When BaMg2MnSe4 (P2_1/m) is calculated with HSE, the calculated max. energy gap near E_F is 2.459 eV, the calculated gap between the highest occupied and lowest unoccupied levels is 2.459 eV and the maximum site-projected spin moment is 4.325 μ_B.
We ran HSE on a sheet of BiIn3Te6 and found that its calculated max. energy gap near E_F is 0.570 eV and its calculated gap between the highest occupied and lowest unoccupied levels is 0.570 eV.
When K4SnO4 (P-1) is calculated with r²SCAN, the calculated max. energy gap near E_F is 2.982 eV and the calculated gap between the highest occupied and lowest unoccupied levels is 2.982 eV.
When MgCdSSe (Pm) is calculated with DD-r²SCANH, the calculated max. energy gap near E_F is 3.199 eV and the calculated gap between the highest occupied and lowest unoccupied levels is 3.199 eV.
When a Sb_Sn center in Al2SnTe (I-42d) (site fraction 1/8) is calculated with GGA-PBEsol, the calculated max. energy gap near E_F is 0.960 eV and the calculated gap between the highest occupied and lowest unoccupied levels is 0.000 eV.
Experimentally, SrO (Fm-3m) has a band gap of 5.8 eV. When rocksalt SrO is calculated with r²SCAN, the calculated max. energy gap near E_F is 3.749 eV and the calculated gap between the highest occupied and lowest unoccupied levels is 3.749 eV.
We ran HSE on a neutral N vacancy (next to 3 Ge and 1 Si) in HfGe3Si2N8 (R3m) (28-atom cell) and found that its calculated max. energy gap near E_F is 0.942 eV and its calculated gap between the highest occupied and lowest unoccupied levels is 0.000 eV.
We ran HISS on In5Al3As8 (P222) and found that its calculated max. energy gap near E_F is 1.558 eV and its calculated gap between the highest occupied and lowest unoccupied levels is 1.558 eV.
As measured, undoped Li3TaO4 (C2/c) has a smallest direct gap of 4.85 eV (diffuse reflectance). We ran B1WC on a S_O center (site 4 of 4) in beta-Li3TaO4 (site fraction 1/16) and found that its calculated max. energy gap near E_F is 4.269 eV and its calculated gap between the highest occupied and lowest unoccupied levels is 4.269 eV.
We ran B3PW91 on a V_Gd (q = 0) center in CsGdS2 (P6_3/mmc) (32 atoms/cell) (remark: doubtful: the k-mesh, or the interpolation on it, may be too coarse) and found that its calculated max. energy gap near E_F is 1.941 eV.
We ran GGA-PBEsol on Ga6P5As (P2) (remark: doubtful: it relaxed to a cell whose proportions differ from the given one's by over 8%) and found that its calculated max. energy gap near E_F is 1.362 eV and its calculated gap between the highest occupied and lowest unoccupied levels is 1.362 eV.
When a Ga_Al center (6-fold site) in mullite-type Bi2Al4O9 (site fraction 1/8) is calculated with r²SCAN+D3(BJ), the calculated max. energy gap near E_F is 3.339 eV and the calculated gap between the highest occupied and lowest unoccupied levels is 3.339 eV.